According to HSE06, of the electrons alone, at long wavelengths, tetragonal Li2CuBN2 [#136] has a birefringence of 0.118 and a refractive index (RI) of 2.200. According to DFT (r2SCAN), monoclinic Li3LuF6 [#5] has a clamped-ion dielectric permittivity ε(∞) of 2.04. At the r²SCAN+rVV10 level, tetragonal BaMnAsF [#129] shows a density ρ of 5.54 g/cm^3, an energy relative to competing phases of -38 meV/atom and a cohesive energy of 4.65 eV per atom. According to r²SCAN, static, by perturbation theory, orthorhombic ordered Ba0.5Ca0.5ZrO3 [#44] has a max. static d_eff (all polarizations parallel) of 3.12 pm/V and a powder-averaged static SHG coefficient of 1.44 pm/V. At the DFT (r2SCAN) level, orthorhombic KClO2 [#63] shows a formation enthalpy of -0.77 eV per atom. At the rev-vdW-DF2 level, tetragonal TaSiAs [#129] shows a magnetization M of 0.00 μ_B/atom. According to phonons alone in r²SCAN, at 300 K, hexagonal Y2B2Cl [#194] has a mean free path of conduction electrons at 300 K with the r2SCAN meta-GGA of 11.1 nm. At the DFT (r2SCAN) level, cubic Ca3AsCl3 [#221] shows a calculated band gap of 2.18 eV. According to DFT (r2SCAN), rhombohedral LiSnP [#166] (remark: without LO-TO splitting) has a maximum zone-center phonon frequency (no LO-TO splitting) of 323 cm⁻¹. According to DFT (r2SCAN), zinc-blende BeSe [#216] has a wavenumber of the most intense Raman band in the region above 50 cm⁻¹ of 493 cm⁻¹, a Raman efficiency of the most intense line above 50 cm⁻¹ of 238.5 10⁻⁹ per cm and steradian, a combined scattering efficiency of all Raman peaks above 50 cm⁻¹ (longitudinal optical phonons omitted) of 238.5 10⁻⁹ per cm and steradian, an area fraction of the most intense Raman band among all bands above 50 cm⁻¹ (excluding longitudinal modes) of 100 % and a highest zone-centre vibrational wavenumber excluding the longitudinal-optical (LO) shift of 493 cm⁻¹. When BeSe (F-43m) is measured, the highest zone-centre phonon is 501 cm⁻¹ (film, Raman scattering). At the hybrid DFT (HSE06) level, rhombohedral KNbO3 [#148] shows a calculated minimum direct energy gap of 5.65 eV, a density ρ of 3.92 g/cm^3 and an energy relative to competing phases of -56 meV/atom. Experiment gives KNbO3 (Amm2) a density of 4630 kg/m³ (single crystal). At the DFT (PBE) level, tetragonal ThPt2Al2 [#139] shows a magnetization M of 0.00 μ_B/atom. According to r²SCAN+rVV10, CuPt-type In0.5Ga0.5As has a magnetization M of 0.00 μ_B/atom. At the DFT (r2SCAN) level, hexagonal CaZnSi [#194] shows a line resistivity at 8 nm linewidth and 300 K (square cross-section, r2SCAN) of 179.5 micro-ohm cm. At the DFT (r2SCAN) level, monoclinic Rb2ZrSnTe4 [#15] shows a clamped-ion dielectric permittivity ε(∞) of 7.34. At the DFT (r2SCAN) level, monoclinic SrSiN2 [#14] shows a density ρ of 4.33 g/cm^3, an energy relative to competing phases of -90 meV/atom and a cohesive energy of 5.40 eV per atom. According to DFT-LDA, BaP2O5F2 [C2] has a clamped-ion dielectric permittivity ε(∞) of 2.71, a lowest optical phonon frequency at Γ of 32 cm⁻¹ and a highest zone-centre vibrational frequency including the LO shift of 1315 cm⁻¹. According to DFT (r2SCAN), monoclinic Pr4O5Se [#8] has a V/N of 18.6 Å³ per atom. At the PBE, from the Fermi surface level, cubic LiIr2Be [#225] shows a ⟨ħω_p⟩ of 10.05 eV. According to r²SCAN+rVV10, rhombohedral ordered BSe0.25S0.75 [#166] has a formation enthalpy of -0.41 eV per atom. At the r²SCAN with spin-orbit coupling level, monoclinic ordered Ta0.5Nb0.5O2Br [#6] shows an α_R (CBM, r2SCAN) of 0.10 eV Å, a uniaxial spin fraction at the CB edge (r2SCAN) of 98 %, an overall single-axis fraction of the CBM spin texture (r2SCAN) of 98 % and a valley splitting at the valence band maximum (r2SCAN) of 0.000 meV. According to HSE06+D3, trigonal Zn2P2Se6 [#163] has a formation enthalpy of -0.40 eV per atom. According to DFT (r2SCAN), monoclinic SbBO3 [#4] (gap: HSE06, wavelength: 589, thickness: 500) has a calculated E_P at the smallest direct gap of 5.35 eV. According to DFT (PBEsol), hexagonal ZrRuSi [#189] has a formation enthalpy of -0.98 eV per atom.